First-principles data

compound; space group; case; functional; remark; result; lab value
cubic lanthanum ferrite; Pm-3m; at 3 GPa; PET-OMat-S (machine-learned potential); -; average volume per atom 12.1 Å³ per atom; LaFeO3 (Pnma) at ambient pressure: volume 12.10 Å³/atom (50 K, diffraction)
monoclinic SnPbSSe; Pm; -; rev-vdW-DF2; -; me* 0.20 m_e; -
tetragonal SrCo2ZrO6; P4/mmm; at 9 GPa; optB88-vdW; -; average volume per atom 10.0 Å³ per atom; -
InTe; Pm-3m; -; PBE+D3(BJ); doubtful; "electronic density of states near the Fermi level (within about 0.2 eV) 0.560 states/eV per atom; Fermi-surface average of vF 7.902 10⁵ m/s"; -